{"compound": "Zn2Al2Te5", "space_group": "C2, monoclinic", "method": "HSE06", "calculated smallest valence-to-conduction band separation at the same k-point [eV]": 2.62}
{"compound": "In2Cr3O12", "space_group": "P213, cubic", "method": "HSE06", "calculated smallest valence-to-conduction band separation at the same k-point [eV]": 3.99}
{"compound": "Ni2In2O7", "space_group": "Fd-3m, cubic", "method": "B3LYP", "calculated smallest valence-to-conduction band separation at the same k-point [eV]": 2.83, "ρ [g cm⁻³]": 6.77, "formation energy ΔE_cp relative to the most competing phases [meV atom⁻¹]": 98}
{"compound": "LuV2O6", "space_group": "C2/m, monoclinic", "method": "HSE06", "calculated smallest valence-to-conduction band separation at the same k-point [eV]": 2.52, "ρ [g cm⁻³]": 5.79, "formation energy ΔE_cp relative to the most competing phases [meV atom⁻¹]": 90}
{"compound": "Li12Cu10Te11", "space_group": "P1, triclinic", "method": "r2SCAN+rVV10", "calculated smallest valence-to-conduction band separation at the same k-point [eV]": 1.72}
{"compound": "TiF2", "space_group": "Pnma, orthorhombic", "method": "HSE06", "calculated smallest valence-to-conduction band separation at the same k-point [eV]": 2.38}
{"compound": "MgAlSbTe", "space_group": "Pca21, orthorhombic", "method": "HSE06", "calculated smallest valence-to-conduction band separation at the same k-point [eV]": 2.60}
{"compound": "RbNb3Mo2O14", "space_group": "R-3m, rhombohedral", "method": "HSE06", "calculated smallest valence-to-conduction band separation at the same k-point [eV]": 3.64, "calculated E_g (with SOC) [eV]": 3.60, "ρ [g cm⁻³]": 3.85, "formation energy ΔE_cp relative to the most competing phases [meV atom⁻¹]": -18}
{"compound": "ErOF", "space_group": "P21/c", "method": "HSE06", "remark": "4f levels left out", "calculated smallest valence-to-conduction band separation at the same k-point [eV]": 6.74, "calculated E_g (with SOC) [eV]": 6.60}
{"compound": "Co2Si3Te3", "space_group": "R-3, rhombohedral", "method": "HSE06", "calculated smallest valence-to-conduction band separation at the same k-point [eV]": 1.39}
{"compound": "InNb3O8", "space_group": "P21/m", "method": "r²SCAN", "calculated smallest valence-to-conduction band separation at the same k-point [eV]": 1.91}
{"compound": "HfSn2O4", "space_group": "P42/mbc", "method": "HSE06", "calculated smallest valence-to-conduction band separation at the same k-point [eV]": 2.57}
{"compound": "OsGa2", "space_group": "Fddd", "method": "r²SCAN", "calculated smallest valence-to-conduction band separation at the same k-point [eV]": 1.06}
{"compound": "Ba3GaTe4Cl", "space_group": "I4/mcm, tetragonal", "method": "HSE06", "calculated smallest valence-to-conduction band separation at the same k-point [eV]": 2.15}
{"compound": "GeAs", "space_group": "P-1, triclinic", "measured": "GeAs (monoclinic layered, C2/m): band gap 0.8 eV (single crystal, 77 K, scanning tunnelling spectroscopy)", "method": "HSE06", "calculated smallest valence-to-conduction band separation at the same k-point [eV]": 1.89}
{"compound": "CNS2F5", "space_group": "P-1, triclinic", "method": "HSE06", "calculated smallest valence-to-conduction band separation at the same k-point [eV]": 4.52}